Formula	Space group	Case	Theory	Result	experimental value
PbAl2HfO6	I-42m	-	PBEsol	length of lattice vector a 5.219 Å; lattice constant c 7.586 Å; ρ 8.608 g/cm³; average nearest-neighbor distance ⟨dNN⟩ 1.997 Å; minimum first-shell distance around O 1.896 Å; maximum first-shell O–neighbour separation r_max 2.110 Å	-
hexagonal copper(II) selenide	-	under 10 GPa pressure	PBEsol	length of lattice vector a 3.848 Å; lattice constant c 16.45 Å; ρ 6.734 g/cm³; average nearest-neighbor distance ⟨dNN⟩ 2.272 Å; minimum first-shell distance around Cu 2.221 Å; maximum first-shell Cu–neighbour separation r_max 2.350 Å	CuSe (P63/mmc) at ambient pressure: density 5.99 g/cm³ (298 K); CuSe (klockmannite (covellite type), P63/mmc) at ambient pressure: a = 3.939, c = 17.25 Å
cubic SrZrO3	Pm-3m	-	PBE	length of lattice vector a 4.165 Å; ρ 5.214 g/cm³; average nearest-neighbor distance ⟨dNN⟩ 2.255 Å; minimum first-shell distance around Sr 2.945 Å; maximum first-shell Sr–neighbour separation r_max 2.945 Å	a = 4.154 Å (cubic perovskite), density 5.48 g/cm³ (cubic perovskite, pycnometry)
Al2SrSi2	P-3m1, no. 164	-	PBE	length of lattice vector a 4.207 Å; lattice constant c 7.437 Å; ρ 2.881 g/cm³; average nearest-neighbor distance ⟨dNN⟩ 2.665 Å	a = 4.19, c = 7.429 Å (trigonal CaAl2Si2-type, powder XRD)